Simulation summary

According to PET-OMat-S (machine-learned potential), tetragonal VNi (space group P4/nmm, tetragonal) has a max. Γ phonon freq. (computed cell) of 315.2 1/cm.
At the PBEsol level, tetragonal MgCd₂HgSe₄ (space group I4̄2m, tetragonal) shows an electron band mass of 0.07 m₀.
According to rev-vdW-DF2, monoclinic HgPb₂Cl₄ (space group C2/m, monoclinic) (remark: without LO-TO splitting) has a maximum zone-center phonon frequency (no LO-TO splitting) of 183 1/cm.
According to PBEsol, InGaB3As5 (space group Cm) has a volume of 17.6 Å³ per atom.
According to r2SCAN+rVV10, trigonal W₄STe₇ (space group P3m1, trigonal) has a bulk modulus of 43 GPa.
According to PBEsol, triclinic Gd₅ScTeO₁₂ (space group P1, triclinic) has a mass density of 7.428 g cm⁻³, an average distance from each atom to its closest neighbor of 2.078 angstrom, an a of 6.369 angstrom, a unit cell dimension b of 6.481 angstrom, a c lattice constant of 6.485 angstrom and an average distance from Gd to its 7 nearest neighbors of 2.359 angstrom.
At the PBEsol level, Mo4ZnAlC2 (space group P-6m2) shows a formation enthalpy of -0.14 eV atom⁻¹.
At the HSE06 level, hexagonal Ti₂RhCuAl₂ (space group P6̄m2, hexagonal) (remark: doubtful: the k-mesh, or the interpolation on it, may be too coarse) shows an electronic DOS in a window of about ±0.2 eV centered on the Fermi energy of 0.601 states/eV per atom.
According to MACE-MPA-0 (machine-learned potential), spinel CdIn₂O₄ (space group Fd3̄m, cubic) (ε_biax = -1.2% in the (111) plane) (remark: without LO-TO splitting) has a maximum zone-center phonon frequency (no LO-TO splitting) of 583 1/cm.
At the r2SCAN level, ScAgCuMg (space group F-43m) (remark: without LO-TO splitting) shows a maximum zone-center phonon frequency (no LO-TO splitting) of 257 1/cm.
According to HSE06, AgVF6 (space group C2/m) has a computed smallest valence-to-conduction band gap at the same k-point of 2.115 eV.
According to HLE17, orthorhombic MgZn₃O₄ (space group Cmmm, orthorhombic) has a computed smallest valence-to-conduction band gap at the same k-point of 2.637 eV. When Mg0.25Zn0.75O (alloy, wurtzite, P63mc) is measured, the band gap is 3.8 eV (film, 300 K, optical absorption).
According to r2SCAN, Ca4Sn3As5 (space group Cm) has a formation enthalpy of -0.69 eV atom⁻¹.
According to TM, rhombohedral GaAlN₂ (space group R3m, rhombohedral) has a formation enthalpy of -0.98 eV atom⁻¹.
At the r2SCAN level, AgAu (space group Pmma) shows a volume of 17.4 Å³ per atom.
According to r2SCAN, LiCuAl2S4 (space group I-4) (on the lattice of LiCuAl2Se4) (remark: without LO-TO splitting) has a maximum zone-center phonon frequency (no LO-TO splitting) of 375 1/cm.
According to PBEsol, tetragonal Ti₂MoAl (space group P4/mmm, tetragonal) has a volume of 15.7 Å³ per atom.
According to HSE06, cubic BaPdTe (space group F4̄3m, cubic) has a formation enthalpy of -1.27 eV atom⁻¹.
According to r2SCAN, monoclinic Hf₂Ti₄CN₃ (space group C2, monoclinic) has a volume of 12.5 Å³ per atom.
At the optB86b-vdW level, monoclinic AgCdI₃ (space group C2/m, monoclinic) shows a volume of 34.8 Å³ per atom.
At the PBEsol level, rhombohedral La₄Ti₃O₁₂ (space group R3̄, rhombohedral) (ε_biax = +2.4% in the (112̄0) plane) shows a computed smallest valence-to-conduction band gap at the same k-point of 2.979 eV. Experimentally, unstrained La4Ti3O12 (R-3) has a band gap of 3.95 eV (powder, diffuse reflectance onset).
According to r2SCAN, tetragonal MgTiGa₂ (space group P4/mmm, tetragonal) (+0.8% uniaxial deformation along [001]) has a lowest zone-centre optic mode frequency (negative when imaginary) of 145.9 1/cm.
According to r2SCAN, L12 FePd₃ (ε_biax = +4.5% in the (110) plane) has an electronic DOS in a window of about ±0.2 eV centered on the Fermi energy of 0.608 states/eV per atom, a mean Fermi speed of 3.868 10⁵ m/s, a spin polarization around the Fermi energy of -45.63 %, a maximum site-projected spin moment of 3.626 Bohr magnetons, a strain-induced change in total energy of 53.82 meV/atom and an average in-plane stress (tensile positive) of 12.48 GPa. In experiments on unstrained FePd3 (Cu3Au type, Pm-3m), the ordered moment is 2.7 μB (for Fe).
At the HSE06 level, monoclinic Ta₂Nb₄MoW₅ (space group Cm, monoclinic) shows a computed band gap of 0.00 eV.
At the PBEsol level, trigonal CaTlSbCl₆ (space group P312, trigonal) shows a directional harmonic mean hole mass ⟨1/mh*⟩⁻¹ of 1.450 m₀, a modulus of rigidity (Hill average) of 5.52 GPa, a modulus of elasticity (Hill average) of 14.85 GPa, an elastic modulus C11 of 30.89 GPa, an elastic modulus C12 of 19.69 GPa and an elastic modulus C13 of 12.04 GPa.
According to PBEsol+DMFT, orthorhombic Mo₂RuAl (space group Immm, orthorhombic) has a maximum dynamically screened moment of a d shell in the paramagnetic state of 0.068 Bohr magnetons, a largest instantaneous d-shell magnetic moment of 1.748 Bohr magnetons and a quasi-particle mass in units of the bare band mass of 1.119.
At the GAM level, tetragonal B₃N₂P (space group I4̄m2, tetragonal) shows a bulk modulus of 253 GPa.
At the HSE06 level, orthorhombic MoW₃ (space group Immm, orthorhombic) (ε_biax = +2% in the (010) plane) shows a volume of 16.1 Å³ per atom.
According to PBEsol, InGa3S4Te2 (space group Cm) (remark: doubtful) has an electron band mass of 0.23 m₀.
According to PBEsol, monoclinic Mg₂ZnCd₃Se₃Te₃ (space group Cm, monoclinic) has a computed band gap of 0.64 eV.
At the rSCAN level, CdHgZn2Se4 (space group R3m) (remark: doubtful: it includes the strain energy of another functional's geometry) shows a formation enthalpy of -0.64 eV atom⁻¹.
According to PBEsol, CaPdAlSi2 (space group I-4m2) (+2.4% biaxial strain in the (100) plane) has a computed band gap of 0.00 eV.